{"formula": "cubic lead diselenide", "sg": "Pa-3, no. 205", "case": "(110) slab, film thickness 5.1 Å", "xc": "PBEsol", "average nearest-neighbor distance [Å]": 2.501, "separation of the film's two opposite outermost atomic planes [Å]": 4.200, "shortest interatomic distance d_min [Å]": 2.350}
{"formula": "hexagonal MnRhAs", "sg": "P63mc, no. 186", "expt.": "MnRhAs (P-62m): ordered moment = 3.55 μB (for Mn, roughly, at 6 K, by neutron diffraction)", "xc": "PBEsol", "C13 [GPa]": 117.5, "C33 [GPa]": 161.2, "C44 [GPa]": 43.92, "maximum local spin moment [μ_B]": 3.435, "Poisson's ratio from the Hill-averaged bulk and shear moduli": 0.395, "polycrystalline longitudinal elastic wave velocity vl [km s⁻¹]": 4.790}
{"formula": "SrAu2Zn2", "sg": "P4/nmm", "case": "(100) surface, 9.0 Å film", "xc": "PBEsol", "specific surface energy [J/m²]": 0.8}
{"formula": "Ba2TiMnSe6", "case": "(10-10) thin film, thickness ≈ 12 Å", "xc": "PBEsol", "remark": "not the ground state", "total magnetic moment per atom [μB/atom]": 0.3}